First-principles data

compound & symmetry & functional & B_0 [GPa] & expt. \\
\hline
Zr2InC MAX phase & P63/mmc & MS2 & 128 & bulk modulus = 127 GPa (211 MAX phase, hexagonal, powder, high-pressure XRD in DAC) \\
BiMn2O5 & Pbam, orthorhombic & r²SCAN, Reuss's bound, as under hydrostatic pressure & 140 & bulk modulus = 138 GPa (synchrotron powder XRD in diamond anvil cell) \\
B4Tb & P4/mbm, tetragonal & r²SCAN+D4 & 189 & bulk modulus = 176.1 GPa (powder, 295 K, diamond-cell XRD to 10 GPa) \\
CuSe3Br & Pmna & r²SCAN, Reuss's bound, as under hydrostatic pressure & 15 & - \\
monoclinic CuMnO2 & - & DFT-LDA & 213 & bulk modulus = 116 GPa (monoclinic distorted delafossite, powder, synchrotron XRD in diamond anvil cell) \\
β-K2O4S & - & AM05 & 25 & - \\
hcp Y & P63/mmc & r²SCAN0 & 45 & bulk modulus = 40.7 GPa \\
EuGe3Ir & I4mm, tetragonal & BEEF-vdW & 84 & bulk modulus = 100 GPa (powder, 295 K, synchrotron XRD to 38 GPa in neon) \\
CaSnSiO5 & C2/c & RPBE, Reuss's bound, as under hydrostatic pressure & 94 & - \\
Li2B4O7 & I41cd & revPBE, Reuss's bound, as under hydrostatic pressure & 37 & - \\
wolframite-type O4WZn & - & vdW-DF2 & 122 & bulk modulus = 145 GPa (wolframite, powder, high-pressure x-ray diffraction) \\
Mg7Si4O14(OH)2 & C2 & vdW-DF-cx & 137 & Mg1.75SiH0.5O4 (alloy, hydrous wadsleyite, Imma): bulk modulus = 153 GPa (single crystal, isothermal, K' fixed at 4, high-pressure X-ray diffraction) \\
wurtzite-derived BeN2Si & - & r²SCANh & 241 & - \\
rocksalt BaSe & Fm-3m, cubic & DFT-LDA & 44 & bulk modulus = 39.6 GPa (298 K, isothermal) \\
MAX-phase AlCCr2 & - & rVV10 & 175 & bulk modulus = 138 GPa (polycrystal, ultrasonic speeds of sound) \\
CsCl-type ClTl & - & MS2 & 29 & bulk modulus = 23.5 GPa \\
B4Mn & P2_1/c, monoclinic & revPBE & 266 & bulk modulus = 254 GPa (monoclinic, Peierls-distorted, synchrotron powder X-ray diffraction in diamond anvil cell) \\
rocksalt FRb & - & HSEsol & 30 & bulk modulus = 26.2 GPa (rocksalt, 293 K) \\
tetragonal InSe2Tl & I4/mcm, tetragonal & SCAN & 29 & - \\
CsCl-type MgY & - & vdW-DF3-opt2 & 42 & bulk modulus = 42 GPa (Voigt average from measured stiffnesses) \\
GaP & - & HSEsol & 93 & bulk modulus = 89 GPa (cubic) \\
rock-salt PbTe & Fm-3m & r²SCAN+rVV10 & 45 & bulk modulus = 39 GPa (cubic, 298 K) \\
rocksalt TeYb & - & GGA-PBEsol & 45 & bulk modulus = 46 GPa (powder, high-pressure X-ray diffraction) \\
C2SiTi3 & P6_3/mmc, hexagonal & r²SCAN & 194 & bulk modulus = 206 GPa (MAX phase) \\
body-centered tetragonal In & - & rVV10 & 34 & bulk modulus = 41.1 GPa (300 K) \\
YAG (Al5O12Y3) & Ia-3d, cubic & vdW-DF-cx & 180 & bulk modulus = 178.2 GPa (ceramic) \\
corundum-type Ti2O3 & R-3c & LAK & 205 & bulk modulus = 208 GPa \\
galena (PbS) & Fm-3m, cubic & GGA-PBEsol & 60 & bulk modulus = 59.3 GPa (galena) \\
hcp Er & - & rev-vdW-DF2 & 46 & bulk modulus = 41.1 GPa (298 K, isothermal) \\
ClNaO3 & P2_13, cubic & r²SCAN0 & 31 & bulk modulus = 25.6 GPa (single crystal, 298 K, from single-crystal elastic constants) \\
Ca3Fe2Si3O12 & Ia-3d & HSEsol & 162 & bulk modulus = 157 GPa (andradite, garnet, single crystal, 298 K, adiabatic, 96 mol% andradite) \\
B2 TiCo & Pm-3m & PBEsol, Reuss's bound at 300 K, on the crystal relaxed again in that & 178 & bulk modulus = 154 GPa \\